r2SCAN predicts that cubic K2TaBr6 (space group Fm-3m, #225) has an electronic DOS in a window of about ±0.2 eV centered on the Fermi energy of 0.977 states/eV per atom.

OFR2 gives orthorhombic MgScNO (space group Pbcm, #57) an E_f of -2.3 eV atom⁻¹.

rVV10 gives monoclinic TaMnSe5 (space group P21/m, #11) (FM ordering) an electronic DOS in a window of about ±0.4 eV centered on the Fermi energy of 0.406 states/eV per atom, a spin polarization ratio near the Fermi energy of 21.82 % and a maximum local spin moment of 3.428 μ_B.

r2SCAN gives trigonal ordered CdSe0.5Te0.5 (space group P3m1, #156) a calculated E_gap of 0.7 eV.

r2SCAN gives monoclinic Ag9Cu3Sn4 (space group Pm, #6) (-4.5% (010) biaxial strain, out-of-plane dimension fixed) an electronic DOS in a window of about ±0.4 eV centered on the Fermi energy of 0.223 states/eV per atom and a mean in-plane normal stress in the tension-positive convention of -12.74 GPa.

PBEsol+DMFT predicts that cubic Ni3AuS (space group Pm-3m, #221) has a long-time d-shell moment in the paramagnet (maximum over sites) of 0.243 μ_B, a maximum short-time (τ = 0) d-shell moment of 0.971 μ_B and a m*/m_band of 1.783.

PET-OMat-S (machine-learned potential) predicts that tetragonal Co4CdIn3 (space group P4/mmm, #123) has an E_f of 0.2 eV atom⁻¹.

r2SCAN gives orthorhombic Li8TiSnO8 (space group Amm2, #38) a cell volume per atom of 10 Å^3/atom.

PBEsol predicts that tetragonal Nb4Ag3Au5 (space group I4mm, #107) has an E_f of -0.1 eV atom⁻¹.

EAM (force field) gives cubic PtAg3 (space group Pm-3m, #221) a cell volume per atom of 16 Å^3/atom.

r2SCAN predicts that rhombohedral Li7TaO6 (space group R3, #146) ([11-20], [1-100] shear strain component = +4.5%) has a calculated E_gap of 5.0 eV.

PBEsol predicts that rhombohedral LuSF (space group R-3m, #166) ([0001], [11-20] shear strain component = +3.38%) has a static k value of 15.

PBEsol predicts that monoclinic Ni3Cu7 (space group Cm, #8) has a cell volume per atom of 11 Å^3/atom.

PET-OMAD-S (machine-learned potential) predicts that orthorhombic MgHg4STe4 (space group Imm2, #44) has an E_f of -0.3 eV atom⁻¹.

SOGGA11 predicts that tetragonal Ce2Pt4ZnSn3 (space group P-4m2, #115) has a net magnetization of 0.1 μ_B/atom.

r²SCAN+D3(BJ) predicts that C12H10Cl2ZnN2O4 (space group P-1) (on the lattice of C12H10Cl2HgN2O4) has a calculated minimum vertical band gap of 2.981 eV.

BLYP predicts that tetragonal AgIn6Sb (space group P4/mmm, #123) has an electronic DOS in a window of about ±0.2 eV centered on the Fermi energy of 0.459 states/eV per atom.

HSE06 gives CsPbCO3F (space group P-6m2) an E_f of -1.8 eV atom⁻¹.

HSE06 gives rock-salt CdO (ε_biax = -1.6% in the (001) plane) (remark: doubtful) a calculated E_gap of 0.8 eV. In the lab, unstrained CdO (Fm-3m) shows an optical gap of 2.5 eV.

r²SCAN+SOC predicts that orthorhombic Ca2Pt2Hg (space group Immm, #71) has an electronic DOS in a window of about ±0.2 eV centered on the Fermi energy of 0.427 states/eV per atom.

PBEsol gives hexagonal MgTiTe2 (space group P63/mmc, #194) a bulk modulus B of 67 GPa.

LDA predicts that hexagonal RbAlSbH (space group P63mc, #186) has a hole effective mass (harmonic mean over directions) of 0.271 mₑ.

r2SCAN gives triclinic CsRbLi2SiO4 (space group P-1, #2) an effective mass of electrons of 0.47 mₑ.

r2SCAN gives rhombohedral Pb4SnSe3Te2 (space group R3m, #160) (ε_biax = +0.75% in the (11-20) plane) a cell volume per atom of 31 Å^3/atom.

r2SCAN predicts that rhombohedral Mg2Hg3Zn2Te7 (space group R3m, #160) has a hole effective mass (harmonic mean over directions) of 0.176 mₑ.

HSE06 gives tetragonal EuLi4P3 (space group P4/mmm, #123) a bulk modulus B of 43 GPa.

MS1 predicts that hexagonal Nb3In (space group P63/mmc, #194) has a cell volume per atom of 19 Å^3/atom. In experiments on Nb3In (Pm-3n), the volume is 18.64 Å³/atom (diffraction).

rev-vdW-DF2 predicts that rhombohedral ReVS4 (space group R3m, #160) has a unit-cell parameter a of 3.187 Å, a unit-cell parameter c of 34.06 Å, a mass per unit volume of 6.076 g/cc and a mean distance to the closest neighbouring atom of 2.373 Å.

r²SCAN+rVV10 predicts that monoclinic HfZr2TaTe8 (space group C2/m, #12) has a cell volume per atom of 30 Å^3/atom.

TASK gives monoclinic Na2CN2 (space group C2/m, #12) a calculated E_gap of 5.7 eV.

r²SCAN+D3(BJ) predicts that monoclinic VBr3 (space group C2/m, #12) (ferromagnetic (100) planes stacked antiferromagnetically) has a cell volume per atom of 28 Å^3/atom.

r2SCAN predicts that orthorhombic Cu4ZnCdAl2Te8 (space group Amm2, #38) (+1% (001) biaxial strain, out-of-plane dimension fixed) has a calculated E_gap of 0.0 eV.